| Formula | Symmetry | Theory | Formation energy [eV atom⁻¹] | expt. |
|---|---|---|---|---|
| chalcopyrite AgAlSe2 | I-42d | HSE06 | -0.8 | - |
| B2 RuGa | Pm-3m | vdW-DF3-opt2 | -0.2 | formation enthalpy = -70.8 kJ/mol (give or take 0.024, by direct synthesis calorimetry) |